Calculated properties

With DFT-PBEsol, we obtain for NiPt2CoSi4 in Pm (pressure: 1.5 GPa) a density of states within about 0.2 eV of the Fermi level of 0.284 states/eV per atom. With WC, we obtain for Hf5Nb3 in Pm (at 15 GPa) a density of states within about 0.2 eV of the Fermi level of 1.033 states/eV per atom. In experiments on Au2Bi (Fd-3m) at ambient pressure, the volume is 20.87 Å³/atom (diffraction). Calculations on Au2Bi in Fd-3m (at 0.5 GPa) with PET-OMAD-S (machine-learned potential) yield a volume of 21 Å³ per atom. With EAM (force field), we obtain for Ni3PtFe in I4mm a volume of 12 Å³ per atom. With rSCAN, we obtain for NbTa2Hf2C5 in R-3m (biaxially strained by +2% in the (0001) plane) a calculated band gap of 0.0 eV. In experiments on MgZnO2 (alloy, P63mc), the band gap is 4.5 eV (film). With DFT-PBE, we obtain for MgZnO2 in P-6m2 (-0.5% biaxial strain in the (10-10) plane) a calculated smallest direct gap of 2.053 eV. Experimentally, InYO3 (P63cm) has a volume of 13.86 Å³/atom (diffraction). Calculations on InYO3 in R32 with DFT (LDA) yield a volume of 13 Å³ per atom. Calculations on Ir2RuTiO8 in Cmm2 (uniaxial [010] strain of +0.8%) with DFT-PBE yield a lattice constant a of 6.460 Å, a lattice constant b of 6.546 Å, a lattice constant c of 6.199 Å, a density of 8.379 g/cm³, a mean distance to the nearest neighbour of 1.980 Å and a shortest distance from O to its first shell of neighbours of 1.977 Å. With DFT-PBEsol, we obtain for InGaAl2S6 in R3 a mean electron mass of 0.15 electron masses. With PET-OMAD-S (machine-learned potential), we obtain for TaLaCl8 in P2 (remark: doubtful: it includes the strain energy of another functional's geometry) an energy of formation of -1.6 eV per atom. Calculations on MnFe3 in R-3m (+0.5% biaxial strain in the (11-20) plane) with DFT-PBEsol yield a volume of 11 Å³ per atom. Calculations on Al2MnMoHf2 in Amm2 with DFT-PBE yield a volume of 17 Å³ per atom. With WC, we obtain for BiSnMn in Fmmm a net moment of 1.0 μB per atom. Calculations on NbCrO4 in Cmmm (magnetic moments reversed on every other (001) plane) with DFT-PBE yield a volume of 11 Å³ per atom. Calculations on La3FeAl2O9 in P4/mmm with vdW-DF yield a density of states within about 0.4 eV of the Fermi level of 0.185 states/eV per atom and a spin polarisation near the Fermi level of -60.50 %. Calculations on CoFe3B2 in Fmm2 with DFT-r2SCAN yield a density of states within about 0.2 eV of the Fermi level of 0.532 states/eV per atom, a spin polarisation near the Fermi level of -57.95 % and a largest spin moment on one atom of 2.497 μB.